We ran HSE06 on the (010) face of Zr5TiZn6 (space group #65) (6.9 Å film) and found that its computed energy band gap is 0.0 eV.
We ran HSE06+D3(BJ) on AuGaBrI3 (space group P1) and found that its computed energy band gap is 3.0 eV.
When YMnC2 (space group #194) is calculated with HSE06, the computed energy band gap is 0.0 eV.
When a (0001) film of Cu3Si (about 8 Å thick) is calculated with HSE06, the computed energy band gap is 0.0 eV.
We ran HSE06 on Ba4Ca2FeRuSe12 (space group C2/m) and found that its computed energy band gap is 1.2 eV.
Experiment gives bulk ZnAs2 (P21/c) a band gap of 0.9 eV (298 K). When the (001) face of zinc diarsenide (space group #96) (14.5 Å film) is calculated with HSE06, the computed energy band gap is 1.8 eV.
In the lab, bulk Mn3P (I-4) shows a band gap of 0 eV (a metal, no gap). When the (001) surface of Mn3P (space group Cmcm) (8.6 Å film) is calculated with HSE06 (remark: not the ground state), the computed energy band gap is 0.0 eV.
When Ti3Nb2C2N3 (space group I4/mmm) is calculated with HSE06, the computed energy band gap is 0.0 eV.
When CaMn4Ge6 (space group #121) is calculated with HSEsol, the computed energy band gap is 0.0 eV.
We ran r2SCAN on the (001) face of CoPt2 (space group #141) (22.9 Å film) and found that its computed energy band gap is 0.0 eV.
We ran HSE06 on PbSiC2 (space group #38) and found that its computed energy band gap is 0.0 eV.
When LaZnSi (space group #187) is calculated with rev-vdW-DF2, the computed energy band gap is 0.0 eV.